- ZnIn2S4, sheet, +1.2% biaxial strain in its plane: PET-MAD-S 1.6 (machine-learned potential) (remark: without LO-TO splitting) top zone-centre optical mode 381 cm⁻¹
- InAuPdSn (F-43m): PET-OMat-S (machine-learned potential) (remark: without LO-TO splitting) top zone-centre optical mode 121 cm⁻¹
- Ni<sub>3</sub>Si (trinickel silicide) (Pm-3m): PET-OMat-S (machine-learned potential) (remark: without LO-TO splitting) top zone-centre optical mode 319 cm⁻¹
- MnP-type NiSi (Pnma), at 10 GPa: GGA-PBEsol (remark: without LO-TO splitting) top zone-centre optical mode 434 cm⁻¹ [experimental value: NiSi (Pnma): highest zone-centre phonon = 398 cm⁻¹ (film, Raman scattering at room temperature)]
- Mg<sub>2</sub>PdZn (P4/mmm), -3% strain applied along the [110] axis: GGA-PBEsol (remark: without LO-TO splitting) top zone-centre optical mode 284 cm⁻¹
- B1 lanthanum phosphide, biaxial ε<sub>∥</sub> = -3%, (001) plane: PET-OMAD-S (machine-learned potential) (remark: without LO-TO splitting) top zone-centre optical mode 197 cm⁻¹
- InAl4P5 (R3m): GFN1-xTB (tight binding) (remark: without LO-TO splitting) top zone-centre optical mode 410 cm⁻¹
- BAl<sub>3</sub>N<sub>2</sub>P<sub>2</sub> (Pm): PET-OMat-S (machine-learned potential) (remark: without LO-TO splitting) top zone-centre optical mode 830 cm⁻¹